Computed values

Calculations on Na4OI2 (I4/mmm) with r²SCAN yield a ΔE$_{f}$ of -1.46 eV atom⁻¹.

Calculations on Cs$_{2}$AgSbBr$_{6}$ double perovskite with r2SCAN+rVV10 yield an atomic volume of 34.5 Å3/atom.

With r²SCAN, we obtain for LaFe4As2 (P42/mnm) a mass per unit volume of 7.46 g/cm³, an energy above the convex hull of competing phases of 138 meV atom⁻¹, an E$_{coh}$ per atom of 4.47 eV atom⁻¹ and a total DOS at the Fermi energy of 0.41 per eV per atom.

With a test of r2SCAN's magnetic order (no splitting calculated), we obtain for Cu3Au2O6 (C2) a HSE06 mean altermagnetic band splitting of 0.000 eV.

With r²SCAN, we obtain for MgFe2SiN4 (Pmn21) a total magnetic moment per atom of 0.00 μ_B/atom.

With PBEsol, we obtain for TiCrAs$_{2}$ (No. 164) a calculated band-gap energy of 0.00 eV.

Calculations on NiRh$_{2}$O$_{6}$ (No. 136) with r2SCAN+U yield a total magnetic moment per atom of 0.12 μ_B/atom.

With r2SCAN+rVV10, we obtain for BaSr4O5 (I4/mmm) a mass per unit volume of 5.28 g/cm³, an energy above the convex hull of competing phases of 27 meV atom⁻¹ and an E$_{coh}$ per atom of 5.40 eV atom⁻¹.

With r2SCAN+U, we obtain for KNi$_{2}$F$_{6}$ (No. 123) a mass per unit volume of 3.86 g/cm³, an energy above the convex hull of competing phases of 75 meV atom⁻¹ and a total DOS at the Fermi energy of 0.14 per eV per atom.

With r²SCAN, we obtain for LiSr$_{2}$F$_{4}$ (No. 164) an atomic volume of 17.6 Å3/atom.

Calculations on K$_{2}$PtZn (No. 164) with r²SCAN yield an atomic volume of 32.1 Å3/atom.

With r2SCAN+rVV10, we obtain for Na$_{2}$LiSb (No. 194) a mass per unit volume of 2.86 g/cm³, an energy above the convex hull of competing phases of 0 meV atom⁻¹ and an E$_{coh}$ per atom of 2.30 eV atom⁻¹.

Calculations on MnTiI$_{4}$ (No. 164) with r2SCANh yield an E$_{g}$ (r2SCANh) of 1.99 eV and a ΔE$_{g}$ (smallest vertical gap minus band gap, r²SCANh) of 0.10 eV.

Calculations on B$_{2}$S$_{2}$O$_{9}$ (No. 5) with r2SCAN+rVV10 yield a total magnetic moment per atom of 0.00 μ_B/atom.

Calculations on Li$_{23}$Mn$_{11}$SbO$_{36}$ (No. 5) with r2SCAN+U (remark: the magnetic order is undecided) yield a total magnetic moment per atom of 0.46 μ_B/atom.

With PBE, we obtain for CdCr$_{2}$Te$_{4}$ (No. 227) a total magnetic moment per atom of 0.86 μ_B/atom.

With r2SCAN+rVV10, we obtain for RbPaSe$_{3}$ (No. 140) a ΔE$_{f}$ of -1.59 eV atom⁻¹.

Calculations on LiTi2C (P63/mmc) with r²SCAN yield a total magnetic moment per atom of 0.00 μ_B/atom.

With PBE+U linear response, we obtain for Sr$_{2}$VMoO$_{6}$ (No. 87) (transition: Néel) a Weiss temperature from linear-response exchange parameters of -159 K.

With r²SCAN, we obtain for Sr$_{4}$Ru$_{3}$O$_{12}$ (No. 148) an atomic volume of 12.5 Å3/atom.

Calculations on LiGdO$_{2}$ (No. 62) with r²SCAN yield an atomic volume of 12.9 Å3/atom.

With r²SCAN, we obtain for Sr2OsO5 (C2/c) an atomic volume of 14.4 Å3/atom.

With r2SCAN+U, we obtain for Au$_{2}$V$_{2}$F$_{15}$ (No. 2) a ΔE$_{f}$ of -2.15 eV atom⁻¹.

Calculations on Zr$_{2}$V$_{2}$MoSn (No. 63) with PBE yield a mass per unit volume of 7.54 g/cm³, an energy above the convex hull of competing phases of 110 meV atom⁻¹, an E$_{coh}$ per atom of 5.63 eV atom⁻¹ and a total DOS at the Fermi energy of 1.35 per eV per atom.

With HSE06, we obtain for CaNi2GaO6 (C2) a calculated minimum vertical gap between the valence and conduction bands of 2.28 eV.

Calculations on RbLiBeF$_{4}$ (No. 33) with PBE0 yield a calculated band-gap energy of 9.76 eV.

With PBE, we obtain for Sr$_{2}$IrSi$_{5}$ (No. 38) an atomic volume of 20.1 Å3/atom.

With PBE, we obtain for ScW2 (Fd-3m) an atomic volume of 18.6 Å3/atom.

Calculations on FeS (Pnma) with r²SCAN yield a site magnetic moment (max.) of 3.13 Bohr magnetons, a magnetisation μ$_{0M}$ of 0.00 T, a magnitude of the spin polarization at the Fermi level of 0.0 % and an energetic preference for ferromagnetism over the lowest-lying alternative ordering of -195 meV per magnetic atom. As measured, FeS (P-62c) has an ordered moment of 3.21 μB (for Fe).

With r2SCAN+U+rVV10, we obtain for Ni$_{2}$PdO$_{3}$ (No. 164) an atomic volume of 9.8 Å3/atom.

Calculations on KCoO2 (P4/nmm) with HSE06 yield a site magnetic moment (max.) of 2.76 Bohr magnetons, a magnetisation μ$_{0M}$ of 0.00 T and an energetic preference for ferromagnetism over the lowest-lying alternative ordering of -100 meV per magnetic atom.

Calculations on PbSnSeS (Pmc21) with r2SCAN+rVV10 yield a ΔE$_{f}$ of -0.57 eV atom⁻¹.